Computed values

## mullite-type YMn₂O₅
Boltzmann equation in r²SCAN results
remark: without scattering by spins
max/min LTC anisotropy at room temperature (DFT-r2SCAN + BTE): 1.71
lattice thermal conductivity along the least conductive direction at room temperature (BTE, r2SCAN): 8.56 W/m·K
κl,avg (300 K, phonon BTE, r2SCAN): 11.74 W/m·K
mean phonon thermal conductivity κph at room temperature and 20 nm grain size calculated with the r2SCAN functional: 3.77 W/m·K

## GaS (gallium(II) sulfide) [No. 160]
r²SCAN+D3 results
phonon frequency ω of the strongest Raman-active mode with ω > 50 cm⁻¹: 190 cm⁻¹
Raman scattering efficiency of the strongest peak above 50 cm⁻¹: 1888.1 10⁻⁹ per cm and steradian
total Raman dS/dΩ (non-LO modes with ω > 50 cm⁻¹): 3205.8 10⁻⁹ per cm and steradian
fraction of the total integrated Raman intensity in the strongest peak: 59 %
ω_max(Γ) without LO-TO splitting: 367 cm⁻¹
lab value: GaS (3-layer polytype, R3m): highest zone-centre phonon = 358.7 cm⁻¹ (nanostructure, Raman)